DFT results

Formula	Space group	Case	Functional	Remark	Result	experiment
cubic Ho4NiCd	F-43m, cubic	-	PBE	-	unit-cell edge length a 13.42 Å	a = 13.396 Å (Guinier powder X-ray diffraction)
orthorhombic PtPdSi2	Pmn21, orthorhombic	-	r2SCAN+rVV10	-	average DOS within approximately ±0.2 eV of the Fermi level 0.212 states/eV per atom	-
NbVTi2Si4	Pmmm	-	PET-MAD-S 1.6 (machine-learned potential)	-	formation enthalpy -0.41 eV atom⁻¹	-
Au2IBr	I41md	-	SevenNet-0+D3(BJ) (machine-learned potential)	without LO-TO splitting	maximum zone-center phonon frequency (no LO-TO splitting) 204 cm⁻¹	-
tetragonal Ba2Ti2Fe2As4O	I4/mmm, tetragonal	(001) biaxial strain, ε = +3.6%	PBE	doubtful	(001) out-of-plane strain -3.701 %	-
rhombohedral SnHgSTe	R3m, rhombohedral	-	PBE	without LO-TO splitting	maximum zone-center phonon frequency (no LO-TO splitting) 200 cm⁻¹	-
thortveitite-type In2Ge2O7	-	-	r2SCAN	-	unit-cell edge length a 6.707 Å; b-axis length 8.842 Å; lattice constant c 4.955 Å; density 5.636 g/cm^3; mean NN distance 1.818 Å; conventional-cell β 102.4 °	a = 6.647, b = 8.773, c = 4.918 Å (300 K, X-ray diffraction, on the paper's own axes)
monoclinic SnGe3Si2N8	Pm, monoclinic	+4.5% shear, axes [001] and [010]	PBEsol	-	E_strain 5.146 meV/atom; shear stress τ 2.971 GPa	-